## monoclinic Zr₂HfBa₂O₈ (C2/m, #12)
MACE-MPA-0 (machine-learned potential) results
volume: 17.0 Å³/atom

## tetragonal Cu₄Ce₄O₄TeS₃ (I4mm, #107)
DFT-PBEsol results
volume: 16.2 Å³/atom

## monoclinic InAlB₄SbAs₅ (Cm, #8)
DFT (r2SCAN) results
volume: 17.9 Å³/atom

## Y2AlCoIr2 (C2/m)
MACE-MPA-0 (machine-learned potential) results
volume: 17.6 Å³/atom

## orthorhombic NbTa₃BaO₆ (Pmmm, #47)
DFT (r2SCAN) results
volume: 13.1 Å³/atom

## Zr2TiFe2Cu (I4/mmm)
DFT (LDA) results
volume: 14.4 Å³/atom

## monoclinic AgNCO (P2₁/m, #11)
vdW-DF results
volume: 17.2 Å³/atom
measured: volume 14.89 Å³/atom (diffraction)

## tetragonal KRbH₂I₄ (I422, #97)
AM05 results
volume: 38.2 Å³/atom